DFT-HSE06 run on rhombohedral Ba3Er2O6 (No. 167) (remark: 4f moments left out) finished: magnetization M = 0.0 μB/atom
the free ion's multiplets run on hexagonal CeNiAs (No. 187) finished: effective magnetic moment of the free f ion at 300 K = 2.6 Bohr magnetons
DFT-PBE run on tetragonal ordered Zr0.5Ti0.5O2 (No. 141) finished: enthalpy of formation = -3.2 eV/atom; vs experimental value: ZrTiO4 (Pbcn): formation enthalpy = -2024.1 kJ/mol (298 K)
DFT-HSE06 run on triclinic Fe2Al3S7 (No. 1) finished: theoretical electronic band gap = 2.1 eV
DFT-HSE06 run on orthorhombic Tl2LaBr5 (No. 63) finished: theoretical smallest valence-to-conduction band separation at the same k-point = 4.17 eV
HSE06 with 35% exact exchange run on Cd3Mn2O5 (C2/m), share: 35 finished: HSE06 gap at a Fock exchange fraction of 35% = 1.68 eV
r²SCAN+U run on Li2Fe3Te2O12 (R-3) finished: enthalpy of formation = -1.5 eV/atom
r²SCAN+rVV10 run on cubic Fe3Co3Si2 (No. 224) finished: enthalpy of formation = -0.4 eV/atom
DFT-r2SCAN run on tetragonal SrPd2GaGe (No. 107) finished: volume = 20 Å3/atom
DFT-r2SCAN run on trigonal BeAlB (No. 164) finished: K_0 = 143 GPa
DFT-r2SCAN run on monoclinic K2PdTeO5 (No. 11) finished: mass density = 4.95 g/cm^3, cohesion energy = 3.83 eV/atom
r²SCAN+rVV10 run on monoclinic Fe2TeO6 (No. 4) finished: enthalpy of formation = -1.4 eV/atom
r²SCAN+rVV10 run on β-HfNBr finished: mass density = 8.23 g/cm^3, cohesion energy = 6.27 eV/atom
HSEsol run on rhombohedral TlSrI3 (No. 161) finished: volume = 46 Å3/atom
r²SCAN+U run on orthorhombic Rb4VO3Br2 (No. 63) (remark: the magnetic order is undecided) finished: magnetization M = 0.1 μB/atom
HSEsol run on rock-salt KBr finished: theoretical electronic band gap = 5.5 eV; vs experimental value: band gap = 7.4 eV
DFT-r2SCAN run on monoclinic KCrAs2S7 (No. 5) finished: mass density = 2.73 g/cm^3, decomposition energy (negative if stable) = 52 meV atom⁻¹, cohesion energy = 3.31 eV/atom
r²SCAN+rVV10 run on Cs3Fe2Br9 (P63/mmc) finished: energy required to release solid Br = 0.93 eV per Br atom, mass fraction released as Br in the first step = 13.0 %
DFT-r2SCAN run on tetragonal Li6AsF3 (No. 129) finished: volume = 12 Å3/atom
DFT-HSE06 run on 2H-WSeS (No. 186) finished: theoretical smallest valence-to-conduction band separation at the same k-point = 2.17 eV; vs experimental value: WSeS (alloy, P63/mmc): optical gap = 1.77 eV (1 layer, micro-photoluminescence peak)
r²SCAN+rVV10 run on monoclinic NbNCl (No. 11) finished: mass density = 4.53 g/cm^3, cohesion energy = 5.71 eV/atom, density of states at the Fermi level = 0.16 per eV per atom
r²SCAN+U+rVV10 run on trigonal MnReI6 (No. 162) finished: magnetization M = 0.0 μB/atom
DFT-r2SCAN run on tetragonal BaRuSbF (No. 123) finished: enthalpy of formation = -1.9 eV/atom
DFT-r2SCAN run on tetragonal FeNi3 (No. 139) finished: volume = 11 Å3/atom; vs experimental value: FeNi3 (Pm-3m): volume = 11.14 Å³/atom (diffraction)
DFT-r2SCAN run on CeZnSi (P63/mmc) finished: magnetization M = 0.4 μB/atom
r²SCAN+U run on orthorhombic CsCrZrF7 (No. 38) finished: theoretical electronic band gap = 2.0 eV
DFT-r2SCAN run on tetragonal Sr2MnRuO6 (No. 124) finished: spin polarisation of the current along its most favourable direction = 0.0 %, maximal altermagnetic spin-splitting energy = 0.00 eV, average altermagnetic spin splitting = 0.000 eV, E(lowest non-altermagnetic order) − E(lowest altermagnetic order) = -63.1 meV per magnetic atom
r²SCAN+U run on rhombohedral MnZrCl6 (No. 148) finished: theoretical smallest valence-to-conduction band separation at the same k-point = 3.25 eV
r²SCAN+rVV10 run on trigonal ordered LiC6I0.5Cl0.5 (No. 143) finished: volume = 13 Å3/atom
DFT-HSE06 run on Li2SrCaF6 (Cm) finished: theoretical electronic band gap = 9.5 eV
DFT-r2SCAN run on monoclinic CaBiSc3Te4 (No. 10) finished: theoretical electronic band gap = 0.0 eV
GW (G0W0@HSE06) run on hexagonal CsCH3 (No. 186), start: HSE06 finished: theoretical electronic band gap = 4.5 eV